Computed values

| Formula | Space group | System | experimental value | Functional | Remark | Result |
|---|---|---|---|---|---|---|
| 2H-silicon carbide | - | biaxially strained by +1.5% in the (0001) plane | unstrained SiC (2H wurtzite, P63mc): density = 3.2 g/cm³ (single crystal, X-ray density, X-ray diffraction); unstrained SiC (2H, P63mc): a = 3.08 Å (approximate value) | DFT (r2SCAN) | - | cell parameter a 3.121 Å; lattice parameter c 5.036 Å; density 3.134 g/cm^3; average distance from each atom to its closest neighbor 1.900 Å; shortest C–X distance (X in the first shell) 1.900 Å; distance from C to its farthest first-shell neighbor 1.905 Å |
| PdAuSn8 | C222, no. 21 | - | - | DFT (r2SCAN) | - | cell parameter a 6.497 Å; cell length b 11.68 Å; lattice parameter c 6.533 Å; density 8.393 g/cm^3; average distance from each atom to its closest neighbor 2.816 Å |
| CaF2-type platinum dialuminide | - | - | formation enthalpy = -252 kJ/mol (quoted from the de Boer and Pretorius compilations) | WC | - | formation enthalpy -0.89 eV/atom |
| Sn5Pb7Si4 | P3m1 | - | - | LDA+SOC | doubtful: it includes the strain energy of another functional's geometry | formation enthalpy 0.34 eV/atom |
| IrCoSi4 | P4/mmm | - | - | DFT-PBE | - | D(E) averaged from about 0.2 eV below to about 0.2 eV above E_F 0.352 states/eV per atom |
| Ga2Al5As7 | C2, no. 5 | C2 chemical order, 48% hetero-pairs | - | DFT-PBEsol | - | V/N 23.0 Å^3/atom |
| zinc-blende GaAs | F-43m | +1% biaxial strain in the (110) plane | unstrained GaAs (cubic, F-43m): band gap = 1.4 eV (298 K) | DFT-PBEsol | - | calculated energy band gap 0.24 eV |
| MgCdZn2O4 | P3m1 | +1% uniaxial strain along [11-20] | - | DFT-PBE | - | V/N 13.5 Å^3/atom |
| cubic perovskite SrNbO3 | Pm-3m | -0.5% uniaxial strain along [110] | - | DFT (LDA) | - | lowest zone-center optical phonon frequency (negative if imaginary) 101.5 cm⁻¹ |
| TiCoCu2 | P4mm | - | - | MACE-MPA-0 (machine-learned potential) | - | V/N 12.7 Å^3/atom |
| WMoN2 | P3m1, no. 156 | biaxially strained by -1.5% in the (0001) plane | - | DFT-PBE | - | strain along the (0001) plane normal 0.843 % |
| Ba3MnSb2O9 | C2/c, no. 15 | - | - | DFT (r2SCAN) | - | net spin moment 0.33 Bohr magnetons per atom |
| LaYO3 | P3m1 | - | - | HSEsol | - | calculated energy band gap 5.49 eV |
| V10Ge3Si3 | P-62m | - | - | DFT-PBE | - | D(E) averaged from about 0.4 eV below to about 0.4 eV above E_F 0.826 states/eV per atom |
| YSc7N8 | P2/m | -3% biaxial strain in the (001) plane | - | DFT-PBEsol | - | cell parameter a 5.370 Å; cell length b 3.099 Å; lattice parameter c 10.73 Å; density 4.864 g/cm^3; average distance from each atom to its closest neighbor 2.204 Å; shortest Y–X distance (X in the first shell) 2.287 Å |
| CuGaCl4 | P2/m, no. 10 | - | - | PBE0+D4 | - | calculated energy band gap 3.03 eV |
| GeBi2S2Te2 | - | two-dimensional structure, uniaxially strained in-plane by +3.2%, normal to a shortest lattice vector, remaining dimensions unchanged | - | WC | - | calculated smallest direct gap 0.915 eV |
| SrCaTiSnO6 | Pmm2 | - | - | DFT (LDA) | without LO-TO splitting | highest optical phonon frequency at Γ 835 cm⁻¹ |
| tungsten disulfide (WS2) | P63/mmc, no. 194 | biaxially strained by +2% in the (0001) plane | - | PBE+D3(BJ) | - | strain energy E_s 12.37 meV/atom; mean in-plane stress (negative in compression) 5.634 GPa |
| HfN | P63/mmc | +2.4% uniaxial strain along [0001] | - | DFT-PBE | - | D(E) averaged from about 0.2 eV below to about 0.2 eV above E_F 0.285 states/eV per atom; strain energy E_s 10.55 meV/atom; uniaxial normal stress (compression negative) 11.69 GPa |
| yttrium orthoaluminate (YAlO3) | Imma, no. 74 | - | YAlO3 (perovskite, Pnma): formation enthalpy = -1813.4 kJ/mol (298 K) | SevenNet-0 (machine-learned potential) | - | formation enthalpy -3.32 eV/atom |
| copper gallium sulfide (CuGaS2) | P4/mmm, no. 123 | +3% axial strain in the [001] direction | unstrained CuGaS2 (chalcopyrite, I-42d): highest zone-centre phonon = 372 cm⁻¹ (Raman spectroscopy) | DFT-PBEsol | without LO-TO splitting | highest optical phonon frequency at Γ 279 cm⁻¹ |
| tetragonal zircon bismuth vanadate | - | +2.4% axial strain in the [110] direction | - | GLLB-SC | - | calculated smallest direct gap 3.920 eV |
| Ti2SnSiO8 | Pmmm, no. 47 | at 8 gigapascals | - | DFT-PBEsol | - | V/N 9.9 Å^3/atom |